Relaxed structures from a DFT study of Ca on Sb's site in Sb2S3 (Pnma)

They can include metastable forms and reference structures, such as a clean host or a free molecule. Learned potentials proposed many of the starting structures, and made any amorphous part.

A periodic cell (CaS36Sb23, charge -1), relaxed in r2SCAN+rVV10 with forces of up to 0.12 eV/Å left:
60
Lattice="0 0 -11.2231 0 -11.4668 0 -11.522 0 0" pbc="T T T"
Ca -0.003 -10.551 -10.949
Sb -9.677 -6.999 -10.637
Sb -1.853 -6.994 -10.616
Sb -5.755 -6.856 -10.354
S -9.688 -1.435 -10.178
S -1.885 -1.446 -10.175
S -5.788 -1.447 -10.14
S -9.562 -9.162 -9.449
S -1.955 -9.16 -9.445
S -5.76 -9.121 -9.422
Sb -0.02 -2.6 -8.881
Sb -7.705 -2.518 -8.866
Sb -3.865 -2.523 -8.855
S -11.518 -6.241 -8.807
S -7.662 -6.167 -8.723
S -3.847 -6.188 -8.715
S -7.712 -0.487 -7.387
S -3.837 -0.488 -7.387
S -0.011 -0.544 -7.395
Sb -11.504 -8.191 -7.23
Sb -7.671 -8.181 -7.241
Sb -3.826 -8.203 -7.22
S -5.768 -3.389 -6.683
S -9.604 -3.425 -6.609
S -1.925 -3.423 -6.618
S -5.74 -7.15 -5.882
S -9.605 -7.122 -5.929
S -1.884 -7.128 -5.932
Sb -1.932 -1.152 -5.619
Sb -9.62 -1.149 -5.619
Sb -5.778 -1.137 -5.637
Sb -11.514 -4.562 -4.866
Sb -7.677 -4.555 -4.86
Sb -3.831 -4.558 -4.859
S -7.697 -10.025 -4.593
S -3.85 -10.028 -4.589
S -0.016 -10.096 -4.538
S -7.676 -2.271 -3.899
S -3.856 -2.27 -3.906
S -0.004 -2.281 -3.884
Sb -5.779 -8.948 -3.344
Sb -9.63 -9.048 -3.199
Sb -1.92 -9.048 -3.207
S -9.58 -5.186 -3.121
S -5.754 -5.169 -3.109
S -1.931 -5.186 -3.121
S -5.761 -10.967 -1.79
S -9.549 -11.057 -1.737
S -1.98 -11.053 -1.735
Sb -9.576 -3.156 -1.596
Sb -5.742 -3.155 -1.568
Sb -1.912 -3.161 -1.589
S -7.696 -8.065 -1.054
S -3.831 -8.064 -1.043
S 0 -8.006 -0.994
S -11.5 -4.259 -0.345
S -7.662 -4.258 -0.33
S -3.819 -4.265 -0.327
Sb -7.703 -10.315 -0.061
Sb -3.829 -10.317 -0.059

A periodic cell (CaS36Sb23, charge +1), relaxed in r2SCAN+rVV10:
60
Lattice="0 0 -11.2231 0 -11.4668 0 -11.522 0 0" pbc="T T T"
Sb -3.775 -10.151 -11.066
Ca -11.401 -10.808 -10.538
Sb -5.795 -6.906 -10.527
Sb -1.977 -6.916 -10.462
Sb -9.608 -6.951 -10.25
S -1.861 -1.489 -10.253
S -9.645 -1.569 -10.231
S -5.772 -1.456 -10.212
S -5.745 -9.126 -9.418
S -1.974 -9.147 -9.358
S -9.566 -9.184 -9.266
Sb -0.015 -2.667 -8.894
Sb -7.645 -2.553 -8.896
Sb -3.851 -2.522 -8.902
S -7.774 -6.229 -8.693
S -3.811 -6.195 -8.726
S -0.005 -6.248 -8.615
S -11.514 -0.561 -7.5
S -3.828 -0.48 -7.456
S -7.7 -0.499 -7.443
Sb -3.931 -8.272 -7.297
Sb -11.428 -8.301 -7.171
Sb -7.679 -8.286 -7.082
S -9.593 -3.419 -6.673
S -5.74 -3.378 -6.731
S -1.917 -3.426 -6.699
S -5.762 -7.089 -5.961
S -9.59 -7.195 -5.854
S -1.935 -7.192 -5.939
Sb -9.58 -1.159 -5.68
Sb -1.932 -1.169 -5.693
Sb -5.764 -1.132 -5.682
Sb -11.485 -4.529 -4.912
Sb -7.657 -4.539 -4.886
Sb -3.834 -4.521 -4.892
S -3.898 -10.071 -4.617
S -7.735 -9.977 -4.547
S -0.093 -10.04 -4.55
S -7.671 -2.246 -3.953
S -3.844 -2.229 -3.964
S -11.516 -2.267 -3.937
Sb -2.014 -8.648 -3.736
Sb -5.802 -8.943 -3.319
S -9.568 -5.195 -3.181
S -5.739 -5.16 -3.155
S -1.927 -5.173 -3.179
Sb -9.726 -9.044 -3.1
S -5.706 -10.938 -1.779
S -9.548 -11.087 -1.702
Sb -9.585 -3.195 -1.615
Sb -5.735 -3.171 -1.571
Sb -1.881 -3.198 -1.594
S -1.554 -10.295 -1.466
S -0.417 -8.587 -1.12
S -7.68 -8.062 -0.979
S -3.885 -7.913 -0.893
S -11.496 -4.367 -0.405
S -7.652 -4.307 -0.37
S -3.801 -4.304 -0.349
Sb -7.64 -10.392 -0.151

A periodic cell (CaS36Sb23, atomic moments summing to 0.5 μB), relaxed in r2SCAN+rVV10 with forces of up to 0.15 eV/Å left:
60
Lattice="0 0 -11.2231 0 -11.4668 0 -11.522 0 0" pbc="T T T"
Sb -3.754 -10.153 -11.058
Ca -11.399 -10.798 -10.57
Sb -5.799 -6.911 -10.524
Sb -1.935 -6.93 -10.431
Sb -9.605 -6.967 -10.249
S -9.657 -1.577 -10.224
S -5.775 -1.476 -10.204
S -1.853 -1.491 -10.243
S -5.737 -9.118 -9.398
S -9.532 -9.213 -9.312
S -1.962 -9.166 -9.34
Sb -0.012 -2.687 -8.886
Sb -7.652 -2.577 -8.868
Sb -3.853 -2.531 -8.912
S -7.779 -6.238 -8.696
S -3.789 -6.2 -8.715
S -11.501 -6.294 -8.597
S -11.516 -0.567 -7.497
S -7.703 -0.489 -7.46
S -3.829 -0.491 -7.464
Sb -3.934 -8.267 -7.278
Sb -11.378 -8.364 -7.094
Sb -7.688 -8.306 -7.054
S -5.757 -3.382 -6.752
S -9.599 -3.401 -6.691
S -1.919 -3.431 -6.686
S -5.769 -7.093 -5.958
S -1.96 -7.178 -5.922
S -9.579 -7.173 -5.84
Sb -1.941 -1.173 -5.678
Sb -9.594 -1.102 -5.695
Sb -5.772 -1.14 -5.693
Sb -3.838 -4.571 -4.863
Sb -11.494 -4.508 -4.925
Sb -7.68 -4.519 -4.886
S -3.915 -10.088 -4.635
S -7.738 -9.985 -4.573
S -0.033 -10.014 -4.59
S -3.849 -2.247 -3.963
S -11.516 -2.245 -3.946
S -7.662 -2.235 -3.949
Sb -2.137 -8.575 -3.77
Sb -5.79 -8.959 -3.34
Sb -9.737 -9.058 -3.157
S -9.572 -5.171 -3.179
S -1.92 -5.156 -3.171
S -5.749 -5.166 -3.146
S -5.707 -10.936 -1.78
S -9.538 -11.081 -1.703
Sb -9.581 -3.174 -1.604
Sb -5.739 -3.159 -1.577
Sb -1.88 -3.164 -1.591
S -1.568 -10.307 -1.475
S -0.436 -8.592 -1.148
S -7.644 -8.047 -0.972
S -3.874 -7.912 -0.86
S -11.502 -4.359 -0.42
S -7.656 -4.3 -0.376
S -3.792 -4.293 -0.359
Sb -7.646 -10.373 -0.142

A periodic cell (CaS36Sb23, charge -1), relaxed in r2SCAN+rVV10 with forces of up to 0.11 eV/Å left:
60
Lattice="0 0 -11.2231 0 -11.4668 0 -11.522 0 0" pbc="T T T"
Sb -5.759 -6.938 -10.479
Sb -9.675 -6.876 -10.351
Sb -1.849 -6.874 -10.359
S -9.607 -1.425 -10.182
S -5.774 -1.449 -10.158
S -1.948 -1.425 -10.186
S -5.773 -9.218 -9.562
S -9.631 -9.171 -9.439
S -1.905 -9.173 -9.444
Sb -7.695 -2.555 -8.905
Sb -3.846 -2.556 -8.911
Sb -0.012 -2.512 -8.949
S -7.663 -6.245 -8.688
S -3.872 -6.25 -8.699
S -0.01 -6.227 -8.709
S -7.689 -0.535 -7.384
S -3.835 -0.538 -7.384
S -0.001 -0.494 -7.377
Ca 0.001 -8.657 -7.24
Sb -7.652 -8.225 -7.08
Sb -3.873 -8.227 -7.077
S -9.607 -3.441 -6.623
S -5.758 -3.439 -6.646
S -1.897 -3.444 -6.624
S -2.031 -7.229 -5.85
S -9.487 -7.228 -5.847
S -5.755 -7.108 -5.83
Sb -9.576 -1.18 -5.607
Sb -5.762 -1.187 -5.642
Sb -1.944 -1.185 -5.615
Sb -11.497 -4.58 -4.892
Sb -7.671 -4.58 -4.869
Sb -3.8 -4.583 -4.867
S -0.016 -10.02 -4.649
S -7.683 -10.066 -4.538
S -3.877 -10.063 -4.537
S -11.513 -2.312 -3.887
S -7.67 -2.287 -3.892
S -3.839 -2.289 -3.892
Sb -9.602 -8.896 -3.374
Sb -1.957 -8.894 -3.384
Sb -5.788 -8.944 -3.209
S -9.584 -5.185 -3.115
S -5.743 -5.196 -3.104
S -1.905 -5.191 -3.116
S -5.774 -11.002 -1.758
S -9.638 -10.945 -1.82
S -1.91 -10.94 -1.812
Sb -9.563 -3.154 -1.603
Sb -5.737 -3.191 -1.574
Sb -1.907 -3.156 -1.608
S -7.697 -8.055 -1.065
S -3.851 -8.049 -1.06
S -0.006 -7.984 -0.998
S -7.657 -4.286 -0.326
S -3.807 -4.281 -0.326
S -11.494 -4.231 -0.346
Sb -0.016 -10.273 -0.099
Sb -7.705 -10.288 -0.043
Sb -3.845 -10.284 -0.034

A periodic cell (CaS36Sb23, charge +1), relaxed in r2SCAN+rVV10 with forces of up to 0.15 eV/Å left:
60
Lattice="0 0 -11.2231 0 -11.4668 0 -11.522 0 0" pbc="T T T"
Sb -3.88 -10.282 -11.197
Sb -9.48 -7.069 -10.477
Sb -5.786 -6.888 -10.494
Sb -1.964 -6.919 -10.345
S -9.61 -1.421 -10.176
S -5.79 -1.422 -10.171
S -1.948 -1.401 -10.189
S -5.725 -9.187 -9.543
S -9.64 -9.267 -9.439
S -1.924 -9.215 -9.438
Sb -7.693 -2.529 -8.884
Sb -3.849 -2.486 -8.879
Sb -0.031 -2.481 -8.926
S -3.944 -6.228 -8.781
S -7.643 -6.31 -8.732
S -0.663 -6.286 -8.055
S -7.694 -0.525 -7.356
S -3.853 -0.478 -7.356
Ca -11.407 -8.942 -7.258
Sb -3.854 -8.281 -7.341
S -0.005 -0.476 -7.338
Sb -7.603 -8.32 -7.088
S -9.607 -3.427 -6.61
S -5.756 -3.415 -6.62
S -1.921 -3.362 -6.606
S -1.706 -7.011 -6.412
S -9.466 -7.3 -5.903
S -5.681 -7.142 -5.935
Sb -9.581 -1.195 -5.554
Sb -5.784 -1.157 -5.622
Sb -1.954 -1.144 -5.558
Sb -7.699 -4.565 -4.87
Sb -11.519 -4.538 -4.867
Sb -3.847 -4.52 -4.87
S -11.517 -9.972 -4.586
S -7.618 -10.045 -4.593
S -3.806 -9.868 -4.581
S -7.69 -2.291 -3.864
S -0.008 -2.284 -3.856
S -3.843 -2.271 -3.846
Sb -9.575 -8.804 -3.51
Sb -5.729 -8.817 -3.419
Sb -1.87 -8.871 -3.107
S -9.608 -5.201 -3.118
S -5.75 -5.188 -3.124
S -1.908 -5.236 -3.131
S -9.565 -10.94 -1.859
S -1.915 -10.966 -1.819
S -5.786 -10.841 -1.79
Sb -1.897 -3.252 -1.561
Sb -5.749 -3.209 -1.562
Sb -9.601 -3.208 -1.547
S -11.517 -8.07 -1.06
S -3.758 -8.02 -1.006
S -7.805 -7.974 -0.914
S -11.501 -4.323 -0.262
S -7.672 -4.319 -0.3
S -3.826 -4.315 -0.302
Sb -11.468 -10.353 -0.135
Sb -7.711 -10.386 -0.127

A periodic cell (CaS36Sb23, atomic moments summing to 0.7 μB), relaxed in r2SCAN+rVV10:
60
Lattice="0 0 -11.2231 0 -11.4668 0 -11.522 0 0" pbc="T T T"
Sb -5.778 -6.969 -10.465
Sb -9.689 -6.901 -10.321
Sb -1.875 -6.916 -10.326
S -9.601 -1.413 -10.193
S -5.771 -1.444 -10.167
S -1.945 -1.414 -10.195
S -5.779 -9.239 -9.545
S -9.63 -9.194 -9.435
S -1.92 -9.207 -9.436
Sb -0.008 -2.491 -8.956
Sb -7.693 -2.545 -8.911
Sb -3.842 -2.546 -8.916
S -7.688 -6.265 -8.676
S -3.866 -6.273 -8.683
S -0.023 -6.265 -8.677
S -11.518 -0.482 -7.375
S -7.686 -0.533 -7.384
S -3.83 -0.536 -7.385
Ca -0.013 -8.748 -7.245
Sb -7.659 -8.272 -7.065
Sb -3.886 -8.281 -7.062
S -5.754 -3.436 -6.653
S -9.605 -3.435 -6.631
S -1.893 -3.438 -6.631
S -9.518 -7.253 -5.869
S -2.031 -7.252 -5.872
S -5.768 -7.11 -5.846
Sb -9.572 -1.188 -5.604
Sb -5.76 -1.188 -5.649
Sb -1.945 -1.191 -5.61
Sb -11.493 -4.582 -4.905
Sb -7.665 -4.572 -4.881
Sb -3.799 -4.575 -4.876
S -0.007 -10.026 -4.626
S -3.876 -10.055 -4.535
S -7.672 -10.049 -4.537
S -11.508 -2.321 -3.886
S -7.664 -2.29 -3.891
S -3.833 -2.29 -3.891
Sb -9.594 -8.877 -3.392
Sb -1.941 -8.882 -3.399
Sb -5.773 -8.93 -3.217
S -9.577 -5.193 -3.131
S -5.737 -5.197 -3.12
S -1.9 -5.194 -3.132
S -5.781 -10.984 -1.763
S -9.632 -10.917 -1.824
S -1.921 -10.918 -1.817
Sb -9.558 -3.174 -1.616
Sb -5.729 -3.204 -1.581
Sb -1.896 -3.172 -1.617
S -7.703 -8.032 -1.041
S -3.853 -8.03 -1.023
S -0.019 -7.973 -0.994
S -11.485 -4.245 -0.352
S -7.646 -4.295 -0.333
S -3.796 -4.292 -0.332
Sb -0.024 -10.28 -0.113
Sb -7.713 -10.295 -0.036
Sb -3.863 -10.301 -0.023

A periodic cell (CaS72Sb47, atomic moments summing to 0.7 μB), relaxed in r2SCAN+rVV10:
120
Lattice="0 11.4668 -11.2231 0 -11.4668 -11.2231 -11.522 0 -11.2231" pbc="T T T"
Sb -9.581 -1.154 -28.026
S -7.621 1.422 -26.96
S -7.681 -2.266 -26.303
Sb -9.567 2.621 -25.852
S -9.611 -5.185 -25.534
S -9.603 6.248 -25.526
S -9.614 0.551 -24.273
S -5.745 0.508 -24.191
Sb -9.616 -3.163 -24.004
Sb -5.779 -3.186 -23.995
S -7.671 3.461 -23.481
S -7.7 -4.279 -22.732
S -7.684 7.183 -22.749
Sb -7.733 1.194 -22.469
Sb -3.889 1.164 -22.438
Sb -5.726 4.533 -21.667
Sb -9.604 4.562 -21.712
Sb -9.684 -6.881 -21.463
S -9.612 -1.435 -21.383
S -5.774 -1.437 -21.367
S -1.939 -1.412 -21.378
S -9.589 10.056 -21.379
S -9.61 2.301 -20.735
S -5.804 2.262 -20.727
S -9.632 -9.179 -20.567
S -1.914 2.281 -20.56
Sb -7.689 -2.541 -20.121
Sb -3.843 -2.528 -20.095
Sb -7.681 8.942 -20.09
S -3.855 -6.252 -19.945
S -7.684 5.215 -19.941
S -7.68 -6.265 -19.845
S -3.871 5.195 -19.838
S -7.713 -0.521 -18.59
S -3.862 -0.506 -18.581
S -0.003 -0.447 -18.57
S -7.672 10.964 -18.577
Ca -0.01 2.747 -18.413
Sb -7.728 3.219 -18.393
Sb -7.613 -8.295 -18.257
Sb -3.932 3.165 -18.245
S -9.615 -3.47 -17.814
S -5.771 -3.429 -17.834
S -1.918 -3.398 -17.825
S -5.762 8.036 -17.83
S -9.612 8.07 -17.823
S -1.897 -7.147 -17.15
S -5.665 -7.144 -17.084
S -9.639 4.322 -17.149
S -5.878 4.327 -17.077
S -9.462 -7.266 -17.036
S -2.083 4.201 -17.036
Sb -9.615 -1.193 -16.836
Sb -5.791 -1.169 -16.848
Sb -1.954 -1.154 -16.807
Sb -5.742 10.296 -16.843
Sb -7.703 -4.583 -16.058
Sb -3.847 -4.544 -16.061
Sb -0.004 -4.532 -16.055
Sb -7.684 6.925 -16.053
Sb -3.832 6.882 -16.049
S -0.013 1.479 -15.817
S -3.805 -10.03 -15.745
S -7.745 1.436 -15.741
S -3.925 1.419 -15.731
S -7.688 -2.306 -15.07
S -3.85 -2.269 -15.084
S -0.006 -2.264 -15.068
S -3.845 9.161 -15.066
Sb -1.981 2.616 -14.623
Sb -5.702 -8.921 -14.458
Sb -1.906 -8.938 -14.478
Sb -9.643 2.531 -14.472
Sb -5.85 2.544 -14.454
S -5.738 -5.209 -14.304
S -1.921 -5.186 -14.314
S -1.929 6.248 -14.297
S -5.792 6.261 -14.295
S -5.803 0.506 -12.963
S -1.928 0.551 -13.044
S -1.905 -10.936 -12.95
S -9.643 0.534 -12.944
Sb -9.605 -3.182 -12.802
Sb -5.771 -3.196 -12.779
Sb -1.936 -3.167 -12.779
Sb -1.941 8.286 -12.797
S -3.876 3.462 -12.252
S -0.01 3.488 -12.272
S -3.833 -8.036 -12.195
S -7.716 3.433 -12.191
S -0.016 -7.986 -12.137
S -3.84 -4.285 -11.512
S -0.009 -4.26 -11.535
S -3.855 7.191 -11.518
S -0.005 7.217 -11.51
Sb -0.011 1.18 -11.372
Sb -0.017 -10.258 -11.188
Sb -7.664 1.168 -11.21
Sb -3.821 1.196 -11.24
Sb -5.819 4.536 -10.452
Sb -1.936 4.564 -10.492
Sb -1.866 -6.888 -10.23
S -1.924 -1.437 -10.163
S -5.756 -1.44 -10.145
S -5.739 2.267 -9.502
S -1.929 2.302 -9.515
Sb -3.837 -2.541 -8.898
Sb -0.004 -2.546 -8.909
Sb 0.001 8.995 -8.909
S -0.007 5.218 -8.743
S -0.015 -6.231 -8.588
S -3.821 -0.524 -7.366
S -0.007 -0.538 -7.361
Sb -3.804 3.219 -7.176
Sb -0.004 3.212 -7.208
S -1.923 -3.471 -6.588
Sb -1.919 -1.196 -5.609
Sb -0.008 -4.596 -4.856
S -0.01 1.433 -4.547
S -0.006 -2.338 -3.856

A periodic cell (CaS72Sb47, charge -1), relaxed in r2SCAN+rVV10:
120
Lattice="0 11.4668 -11.2231 0 -11.4668 -11.2231 -11.522 0 -11.2231" pbc="T T T"
Sb -9.577 -1.146 -28.035
S -7.619 1.425 -26.968
S -7.678 -2.262 -26.306
Sb -9.561 2.625 -25.866
S -9.61 -5.179 -25.533
S -9.601 6.262 -25.532
S -9.614 0.549 -24.277
S -5.745 0.505 -24.191
Sb -9.602 -3.153 -24.01
Sb -5.767 -3.177 -24.004
S -7.684 3.452 -23.485
S -7.684 7.198 -22.752
S -7.691 -4.269 -22.74
Sb -7.733 1.198 -22.471
Sb -3.886 1.178 -22.441
Sb -9.605 4.564 -21.731
Sb -5.725 4.555 -21.689
Sb -9.68 -6.848 -21.492
S -9.603 -1.43 -21.383
S -5.764 -1.435 -21.367
S -1.934 -1.416 -21.378
S -9.593 10.05 -21.378
S -9.608 2.31 -20.735
S -5.801 2.284 -20.735
S -9.626 -9.151 -20.585
S -1.907 2.316 -20.585
Sb -7.682 -2.541 -20.125
Sb -3.838 -2.527 -20.091
Sb -7.687 8.94 -20.09
S -3.841 -6.239 -19.95
S -7.689 5.226 -19.952
S -7.648 -6.25 -19.862
S -3.884 5.219 -19.86
S -7.706 -0.521 -18.593
S -3.856 -0.499 -18.583
S -0.003 -0.449 -18.574
S -7.67 10.967 -18.582
Ca -0.005 2.811 -18.428
Sb -7.728 3.239 -18.407
Sb -7.606 -8.257 -18.276
Sb -3.928 3.211 -18.276
S -9.609 -3.46 -17.819
S -5.763 -3.423 -17.837
S -1.915 -3.395 -17.827
S -5.766 8.043 -17.835
S -9.614 8.073 -17.826
S -5.654 -7.132 -17.081
S -1.894 -7.141 -17.146
S -9.639 4.326 -17.147
S -5.878 4.335 -17.078
S -9.444 -7.248 -17.038
S -2.088 4.22 -17.039
Sb -9.613 -1.181 -16.836
Sb -5.787 -1.163 -16.846
Sb -1.949 -1.149 -16.811
Sb -5.738 10.303 -16.844
Sb -7.701 -4.576 -16.063
Sb -3.848 -4.538 -16.059
Sb -0.004 -4.526 -16.052
Sb -7.679 6.928 -16.06
Sb -3.828 6.89 -16.059
S -0.006 1.488 -15.85
S -3.799 -10.021 -15.744
S -7.735 1.447 -15.745
S -3.913 1.426 -15.744
S -7.687 -2.296 -15.077
S -3.85 -2.26 -15.084
S -0.003 -2.255 -15.069
S -3.841 9.171 -15.074
Sb -1.972 2.624 -14.639
Sb -1.9 -8.939 -14.461
Sb -9.635 2.529 -14.46
Sb -5.701 -8.918 -14.45
Sb -5.835 2.549 -14.45
S -5.741 -5.196 -14.302
S -1.923 -5.18 -14.31
S -5.789 6.27 -14.3
S -1.929 6.261 -14.308
S -1.922 0.549 -13.054
S -5.792 0.507 -12.967
S -1.899 -10.937 -12.941
S -9.634 0.529 -12.943
Sb -9.601 -3.172 -12.801
Sb -5.767 -3.177 -12.782
Sb -1.935 -3.151 -12.788
Sb -1.933 8.297 -12.803
S -3.849 3.454 -12.263
S -0.005 3.481 -12.264
S -3.836 -8.037 -12.207
S -7.697 3.431 -12.205
S -0.006 -7.985 -12.134
S -3.841 -4.27 -11.517
S -0.006 -4.244 -11.54
S -3.845 7.2 -11.528
S -0.005 7.219 -11.521
Sb -0.008 1.172 -11.384
Sb -0.006 -10.246 -11.167
Sb -7.655 1.179 -11.218
Sb -3.806 1.202 -11.247
Sb -5.802 4.557 -10.467
Sb -1.925 4.563 -10.507
Sb -1.853 -6.847 -10.267
S -1.928 -1.431 -10.162
S -5.765 -1.435 -10.145
S -5.733 2.286 -9.511
S -1.926 2.309 -9.512
Sb -3.845 -2.542 -8.903
Sb -0.003 -2.542 -8.918
Sb -0.001 8.988 -8.903
S -0.005 5.225 -8.746
S -0.006 -6.203 -8.627
S -3.822 -0.522 -7.371
S -0.004 -0.532 -7.367
Sb -3.802 3.237 -7.186
Sb -0.006 3.226 -7.209
S -1.922 -3.461 -6.595
Sb -1.915 -1.182 -5.614
Sb -0.004 -4.59 -4.872
S -0.005 1.439 -4.543
S -0.003 -2.331 -3.866

A periodic cell (CaS72Sb47, charge +1), relaxed in r2SCAN+rVV10:
120
Lattice="0 11.4668 -11.2231 0 -11.4668 -11.2231 -11.522 0 -11.2231" pbc="T T T"
S -11.512 -0.467 -29.793
Ca -11.421 2.54 -29.691
Sb -9.577 -1.178 -28.004
S -7.586 1.409 -26.997
S -11.508 1.489 -27.04
S -11.519 -2.262 -26.302
S -7.688 -2.281 -26.303
Sb -9.551 2.657 -25.977
S -9.618 -5.201 -25.538
S -9.599 6.254 -25.547
S -9.588 0.546 -24.302
S -5.716 0.521 -24.222
Sb -9.621 -3.207 -23.96
Sb -5.775 -3.218 -24
S -7.681 3.414 -23.493
S -11.479 -8.03 -23.442
S -7.671 7.198 -22.766
S -7.703 -4.32 -22.721
S -11.513 7.209 -22.736
Sb -11.48 1.136 -22.554
Sb -7.751 1.115 -22.566
Sb -11.497 -10.308 -22.533
Sb -3.865 1.156 -22.45
Sb -5.858 4.533 -21.831
Sb -9.465 -7.039 -21.694
Sb -9.613 4.565 -21.706
S -9.612 -1.451 -21.375
S -5.765 -1.448 -21.386
S -1.928 -1.415 -21.403
S -9.577 10.059 -21.4
S -9.635 2.27 -20.785
S -5.79 2.307 -20.722
S -9.601 -9.215 -20.604
S -1.938 2.269 -20.605
Sb -11.516 8.994 -20.156
Sb -7.676 -2.542 -20.107
Sb -3.835 -2.508 -20.096
Sb -7.675 8.95 -20.115
S -11.516 5.203 -19.977
S -7.732 5.205 -20
S -4.003 5.246 -19.998
S -7.579 -6.304 -19.892
S -3.779 -6.251 -19.907
S -7.689 -0.512 -18.601
S -3.845 -0.482 -18.588
Sb -3.957 3.171 -18.607
S -7.664 10.954 -18.583
Sb -7.746 3.191 -18.444
Sb -7.546 -8.326 -18.29
S -9.595 -3.444 -17.828
S -5.751 -3.411 -17.837
S -1.908 -3.383 -17.828
S -5.76 8.035 -17.828
S -9.606 8.056 -17.828
S -1.782 4.413 -17.602
S -9.636 4.315 -17.168
S -5.841 4.299 -17.221
S -9.428 -7.318 -17.122
S -5.638 -7.15 -17.078
S -1.872 -7.142 -17.143
Sb -5.768 -1.144 -16.854
Sb -5.756 10.306 -16.854
Sb -9.595 -1.175 -16.843
Sb -1.93 -1.15 -16.789
Sb -11.52 -4.564 -16.072
Sb -7.681 -4.56 -16.076
Sb -3.828 -4.526 -16.059
Sb 0 -4.532 -16.068
Sb -7.699 6.915 -16.067
Sb -3.853 6.927 -16.08
S -3.786 -9.999 -15.766
S -11.509 1.462 -15.772
S -7.709 1.465 -15.843
S -3.853 1.608 -15.829
S -7.674 -2.294 -15.076
S -3.829 -2.255 -15.077
S -3.849 9.169 -15.054
Sb -5.794 2.635 -14.664
Sb -5.701 -8.904 -14.509
Sb -1.881 -8.896 -14.476
Sb -9.622 2.574 -14.537
Sb -1.915 2.585 -14.362
S -5.735 -5.19 -14.312
S -1.913 -5.196 -14.313
S -1.914 6.229 -14.328
S -5.781 6.252 -14.326
S -1.919 0.5 -13.072
S -1.904 -10.938 -12.992
S -9.572 0.534 -13.011
S -5.827 0.631 -13.034
Sb -9.596 -3.182 -12.814
Sb -5.754 -3.172 -12.796
Sb -1.929 8.257 -12.811
Sb -1.908 -3.204 -12.75
S -3.797 3.438 -12.309
S -0.022 3.422 -12.302
S -3.79 -8.019 -12.175
S -7.767 3.528 -12.101
S -3.836 -4.278 -11.51
S -0.009 -4.323 -11.486
S -3.845 7.175 -11.53
Sb -7.617 1.143 -11.275
Sb -3.838 1.217 -11.217
Sb -1.883 4.54 -10.546
Sb -5.672 4.628 -10.339
Sb -2.008 -6.888 -10.242
S -5.761 -1.414 -10.169
S -1.912 -1.421 -10.16
S -5.674 2.278 -9.544
S -1.916 2.28 -9.547
Sb -3.836 -2.506 -8.899
Sb -0.012 -2.534 -8.884
S -0.705 -6.269 -7.984
S -3.833 -0.492 -7.366
S -0.003 -0.517 -7.358
Sb 0 3.202 -7.209
Sb -3.772 3.192 -7.126
S -1.936 -3.402 -6.587
Sb -1.922 -1.148 -5.599
S 0 -2.304 -3.857

A periodic cell (CaS36Sb23, charge +1), relaxed in HSE06:
60
Lattice="0 0 -11.2231 0 -11.4668 0 -11.522 0 0" pbc="T T T"
Sb -3.886 -10.264 -11.194
Sb -9.464 -7.081 -10.487
Sb -5.778 -6.896 -10.498
Sb -1.971 -6.94 -10.325
S -9.606 -1.428 -10.162
S -5.788 -1.431 -10.154
S -1.945 -1.408 -10.167
S -5.717 -9.176 -9.57
S -9.649 -9.252 -9.44
S -1.93 -9.217 -9.441
Sb -7.694 -2.504 -8.876
Sb -3.852 -2.467 -8.873
Sb -0.027 -2.444 -8.912
S -7.625 -6.346 -8.755
S -3.943 -6.244 -8.796
S -0.695 -6.3 -8.062
Ca -11.416 -8.938 -7.262
Sb -3.878 -8.265 -7.34
S -7.693 -0.542 -7.338
S -3.851 -0.501 -7.334
S -0.002 -0.489 -7.315
Sb -7.592 -8.309 -7.102
S -9.607 -3.413 -6.595
S -5.755 -3.409 -6.604
S -1.919 -3.361 -6.592
S -1.757 -7.034 -6.428
S -5.685 -7.137 -5.95
S -9.445 -7.335 -5.909
Sb -5.785 -1.17 -5.629
Sb -1.952 -1.163 -5.555
Sb -9.581 -1.207 -5.549
Sb -11.518 -4.532 -4.867
Sb -7.701 -4.548 -4.867
Sb -3.848 -4.501 -4.862
S -11.508 -9.968 -4.577
S -7.611 -10.041 -4.583
S -3.808 -9.859 -4.557
S -7.689 -2.3 -3.876
S -3.841 -2.276 -3.856
S -0.005 -2.298 -3.873
Sb -9.566 -8.813 -3.528
Sb -5.732 -8.836 -3.416
Sb -1.863 -8.896 -3.1
S -9.608 -5.187 -3.137
S -5.753 -5.17 -3.138
S -1.907 -5.207 -3.143
S -9.559 -10.903 -1.853
S -1.905 -10.957 -1.804
S -5.8 -10.8 -1.772
Sb -1.895 -3.259 -1.569
Sb -9.598 -3.231 -1.558
Sb -5.748 -3.236 -1.564
S -11.511 -8.073 -1.05
S -3.742 -8.032 -0.992
S -7.81 -7.99 -0.905
S -11.502 -4.297 -0.284
S -7.674 -4.313 -0.313
S -3.822 -4.305 -0.316
Sb -11.469 -10.338 -0.161
Sb -7.721 -10.379 -0.134
